Simulation summary

| Compound | Space group | Case | observed | Method | Remark | Result |
|---|---|---|---|---|---|---|
| ordered Ba0.5Sr0.5O | - | slab cut parallel to the (11-20) plane, ≈8-Å-thick layer, film plane {110} in the underlying cubic frame, outermost Ba exchanged for Mg | - | HSE06@PBE | - | electron affinity 1.93 eV |
| CoPdNi | P3m1 | (11-20) surface plane, 5.2 Å thick layer | - | RPBE | - | work function 4.15 eV |
| Mg2Zn3O5 | C2/m | (100) surface, 3.4 Å film | - | DFT-PBE | - | mean distance to the nearest neighbour 1.998 Å; distance between the film's outermost nuclei 2.963 Å; shortest distance between two atoms 1.950 Å |
| MnGe | P213 | (001) surface, 4.7 Å film | - | DFT-PBEsol | doubtful | density of states within about 0.2 eV of the Fermi level 0.605 states/eV per atom |
| La2CuSi | P4/mmm | - | - | DFT-PBE | - | theoretical band gap 0.00 eV |
| HfSnSi2O8 | Immm | - | - | DFT-PBEsol | - | formation energy -2.61 eV/atom |
| ε-gallium(II) telluride | P-6m2 | - | GaTe (P63/mmc): smallest direct gap = 1.45 eV (film, optical transmission) | DFT-PBE | - | theoretical smallest direct gap 0.443 eV |
| YSc2N3 | I4/mmm | (110) surface, 4.6 Å film | - | hybrid DFT (HSE06) | - | ionization potential 3.42 eV |